{"compound": "ZnTe", "experiment": "shear modulus = 23.5 GPa, Young's modulus = 61.1 GPa, C11 = 71.1 GPa (298 K), C12 = 40.78 GPa (cubic, single crystal, 298 K), C44 = 31.2 GPa (300 K)", "method": "bond-order (force field)", "shear modulus (Hill average) [GPa]": 20.99, "Young's modulus (Hill average) [GPa]": 56.24, "elastic constant C11 [GPa]": 78.29, "elastic constant C12 [GPa]": 48.36, "elastic constant C44 [GPa]": 26.34}
{"compound": "Si5C3", "space_group": "P-43m", "system": "(001) biaxial strain, ε = -3%", "method": "Tersoff (force field)", "energy relative to the unstrained cell [meV/atom]": 32.94, "mean in-plane stress, positive in tension [GPa]": -14.31}
{"compound": "Cu2HN", "space_group": "R3m", "method": "DFT (r2SCAN)", "density [g/cm³]": 6.147, "mean distance to the nearest neighbour [Å]": 1.515, "lattice constant a [Å]": 3.598, "lattice constant c [Å]": 10.27, "mean distance from the Cu site to its first shell of neighbours [Å]": 2.366}
{"compound": "CaMnSO2", "space_group": "P4/mmm", "system": "at 4 GPa", "method": "DFT (PBE)", "density of states within about 0.4 eV of the Fermi level [states/eV per atom]": 0.264, "largest spin moment on one atom [μB]": 2.514}
{"compound": "K2NaV3O9", "space_group": "Pm", "method": "DFT (r2SCAN)", "magnetic moment [μB per atom]": 0.00}
{"compound": "YInGa6N8", "space_group": "C2/m", "method": "SevenNet-0 (machine-learned potential)", "formation energy [eV per atom]": -0.20}
{"compound": "AlAs", "system": "under +2.25% shear between [110] and [001]", "experiment": "unstrained AlAs (F-43m): smallest direct gap = 3.1 eV (300 K, at Gamma)", "method": "LDA (VWN)", "calculated smallest direct gap [eV]": 1.654}
{"compound": "Zr2CN", "space_group": "Imma", "method": "DFT (LDA)", "remark": "doubtful: it includes the strain energy of another functional's geometry", "energy relative to the R-3m order [meV/atom]": -1.858}
{"compound": "TaMoSe3Te", "space_group": "P3m1", "system": "uniaxially strained by -0.5% along [1-100]", "method": "DFT (LDA)", "calculated band gap [eV]": 0.00}
{"compound": "Fe2MnPdNi4", "space_group": "Pmmm", "method": "DFT (PBEsol)", "remark": "not the ground state", "density of states within about 0.2 eV of the Fermi level [states/eV per atom]": 0.890, "spin polarisation near the Fermi level [%]": -58.70, "largest spin moment on one atom [μB]": 3.204}
{"compound": "MgCdZnO3", "space_group": "P3m1", "system": "(0001) biaxial strain, ε = -1%", "method": "LDA (VWN)", "electron effective mass [electron masses]": 0.21}
{"compound": "YSc2InN4", "space_group": "R3m", "method": "PW91", "hole mass (harmonic mean over directions) [m_e]": 0.425}
{"compound": "YSc2AlN4", "space_group": "Cmme", "method": "DFT (PBE)", "density [g/cm³]": 4.608, "mean distance to the nearest neighbour [Å]": 2.215, "lattice constant a [Å]": 6.447, "lattice constant b [Å]": 9.043, "lattice constant c [Å]": 6.474}
{"compound": "Re2N3F3", "space_group": "C2", "system": "uniaxially strained by -0.75% along [001]", "method": "PET-MAD-S 1.6 (machine-learned potential)", "volume [Å³ per atom]": 12.6}
{"compound": "21R-SiC", "space_group": "R3m", "system": "under +2.25% shear between [0001] and [1-100]", "experiment": "unstrained SiC (α, wurtzite, P63mc): electron mass = 0.6 m_e", "method": "DFT (PBEsol)", "electron effective mass [electron masses]": 0.45}
{"compound": "AlGaS2Te", "space_group": "Imm2", "method": "DFT (r2SCAN)", "density [g/cm³]": 3.709, "mean distance to the nearest neighbour [Å]": 2.344, "lattice constant a [Å]": 7.106, "lattice constant b [Å]": 7.130, "lattice constant c [Å]": 10.19, "mean distance from the Al site to its 4 nearest neighbours [Å]": 2.364}
{"compound": "CoFe", "space_group": "Amm2", "experiment": "CoFe (wairauite, Pm-3m): density = 8.23 g/cm³ (calculated from X-ray cell)", "method": "DFT (PBE)", "lattice constant a [Å]": 2.830, "lattice constant b [Å]": 4.017, "lattice constant c [Å]": 12.05, "density [g/cm³]": 8.350, "mean distance to the nearest neighbour [Å]": 2.436, "shortest distance from Fe to its first shell of neighbours [Å]": 2.428}
{"compound": "Na3VSb2Cl2", "space_group": "Fmm2", "method": "PET-OMat-S (machine-learned potential)", "formation energy [eV per atom]": -0.71}
{"compound": "HfSi2O6", "space_group": "C222", "method": "DFT (LDA)", "lattice constant a [Å]": 5.155, "lattice constant b [Å]": 9.771, "lattice constant c [Å]": 5.954, "density [g/cm³]": 3.661, "mean distance to the nearest neighbour [Å]": 1.648, "shortest distance from Hf to its first shell of neighbours [Å]": 1.917}
{"compound": "gamma-TiCu", "space_group": "P4/nmm", "system": "+0.75% biaxial strain in the (110) plane", "experiment": "unstrained TiCu (B11, P4/nmm): a = 3.12, c = 5.92 Å; unstrained TiCu (amorphous): density = 6.25 g/cm³", "method": "DFT (PBEsol)", "lattice constant a [Å]": 3.080, "lattice constant c [Å]": 5.887, "density [g/cm³]": 6.628, "mean distance to the nearest neighbour [Å]": 2.560, "shortest distance from Ti to its first shell of neighbours [Å]": 2.603, "longest distance from Ti to its first shell of neighbours [Å]": 3.152}
{"compound": "awaruite (Ni3Fe)", "system": "(110) biaxial strain, ε = +2.4%", "experiment": "unstrained Ni3Fe (Pm-3m): saturation moment per atom = 1.183 μB (magnetic induction)", "method": "DFT (PBEsol)", "magnetic moment [μB per atom]": 1.18}
{"compound": "CoNi3Ge4", "space_group": "R3", "method": "BLYP", "formation energy [eV per atom]": 0.02}
{"compound": "Ga3AlN4", "space_group": "P-43m", "system": "uniaxially strained by +0.5% along [111]", "method": "DFT (PBE)", "lowest optical phonon at the zone centre (negative if imaginary) [cm⁻¹]": 185.7, "mean electronic relative permittivity": 5.622, "long-wavelength refractive index (mean over directions)": 2.371, "birefringence (extraordinary less ordinary index)": 0.008}
{"compound": "CsTe2O6", "space_group": "R-3m", "system": "(11-20) biaxial strain, ε = +2%", "experiment": "unstrained CsTe2O6 (R-3m): band gap = 1.36 eV (powder, diffuse reflectance)", "method": "DFT (PBEsol)", "calculated band gap [eV]": 0.49}